## RbCs₃Te₂ (space group P4̄m2, tetragonal), at 0.5 gigapascals
HSEsol results
calculated minimum vertical band gap: 2.557 eV

## Ba₃Sb₂O₈ (space group R3̄m, rhombohedral), (0001) biaxial strain, ε = -2.4%
DFT-r2SCAN results
calculated minimum vertical band gap: 3.708 eV

## Al₂GaAs₃ (space group P3m1, trigonal), (101̄0) biaxial strain, ε = +1%
DFT-HSE06 results
calculated minimum vertical band gap: 1.887 eV

## AlScN₂ (space group P2/m, monoclinic)
DFT-PBEsol results
calculated minimum vertical band gap: 0.671 eV

## Cu₂AgFrSe₂ (space group C2/m, monoclinic)
DD-PBE0 results
calculated minimum vertical band gap: 3.134 eV

## chalcostibite copper antimony disulfide (space group Pnma, orthorhombic)
DD-RSH-CAM results
calculated minimum vertical band gap: 1.712 eV
lab value: smallest direct gap 1.45 eV (powder, diffuse reflectance)

## Al₅As₄Sb (space group I4̄, tetragonal), uniaxial strain ∥ [001]: +0.8%
DFT-HSE06 results
calculated minimum vertical band gap: 2.364 eV

## In₂ScN₃ (space group P3̄m1, trigonal), (0001) biaxial strain, ε = -1.5%
QSGW results
calculated minimum vertical band gap: 2.497 eV

## Zn₃Cd₂Se₃Te₂ (space group R3m, rhombohedral), (112̄0) biaxial strain, ε = +0.5%
HISS+SOC results
calculated minimum vertical band gap: 0.909 eV
ΔE vs. the undeformed cell: 0.420 meV/atom
average of the two in-plane principal stresses (tension taken as positive): 0.495 GPa

## BaZrO3 (space group Cmmm)
DFT-PBEsol results
calculated minimum vertical band gap: 3.221 eV
lab value: BaZrO3 (cubic perovskite, Pm-3m): smallest direct gap 5.3 eV (Gamma-Gamma)

## Cs₂SiCl₄Br₂ (space group I4/mmm, tetragonal)
AM05 results
calculated minimum vertical band gap: 2.831 eV

## ScK₂SbTe₃S (space group Pm, monoclinic)
TASK results
calculated minimum vertical band gap: 2.173 eV

## Ga₂Li₂S₃Se (space group C2, monoclinic), strained +6.75% in shear between [001] and [010]
optB88-vdW results
calculated minimum vertical band gap: 2.480 eV

## strontium hafnate (space group R3̄c, rhombohedral)
DD-RSH-CAM results
calculated minimum vertical band gap: 7.207 eV
lab value: SrHfO3 (Pnma): band gap 6.1 eV (film, spectroscopic ellipsometry)

## AlGaTeS (space group P3m1, trigonal), (0001) biaxial strain, ε = -2.4%
DFT (LDA) results
calculated minimum vertical band gap: 0.759 eV

## ZnSiN2 (space group R3m), on the lattice of ZnGeN2
DFT-r2SCAN results
calculated minimum vertical band gap: 0.692 eV

## BaMgBiH (space group P3m1)
DD-RSH-CAM results
calculated minimum vertical band gap: 2.305 eV

## Pb₂Ge₂STe₃ (space group R3m, rhombohedral), biaxially strained by +3.6% in the (0001) plane, cell otherwise fixed
DFT (LDA) results
calculated minimum vertical band gap: 0.636 eV

## Pt₂CdZnMg₂O₈ (space group Imm2, orthorhombic), uniaxial strain ∥ [010]: -1%
DFT-HSE06 results
calculated minimum vertical band gap: 2.694 eV

## ThCs₂Br₂I₄ (space group C2/m, monoclinic)
DD-r²SCANH+SOC results
calculated minimum vertical band gap: 5.337 eV

## AlHgPSe (space group R3m, rhombohedral)
M05 results
calculated minimum vertical band gap: 2.608 eV

## Y2GaAlN4 (space group I-4), on the lattice of In2GaAlN4
PBE0 results
calculated minimum vertical band gap: 4.577 eV

## kesterite Cu2ZnSnSe4 (space group I-4), +1.5% shear strain between [110] and [001]
HISS results
calculated minimum vertical band gap: 1.401 eV
ΔE vs. the undeformed cell: 0.651 meV/atom
shear stress component: 0.600 GPa
lab value: unstrained Cu2ZnSnSe4 (tetragonal (kesterite or stannite), I-4): band gap 0.93 eV (300 K, spectroscopic ellipsometry)

## bismite (bismuth(III) oxide), at 5 gigapascals
DFT-HSE06 results
calculated minimum vertical band gap: 3.417 eV
lab value: Bi2O3 (β, tetragonal, P-421c) at ambient pressure: band gap 2.58 eV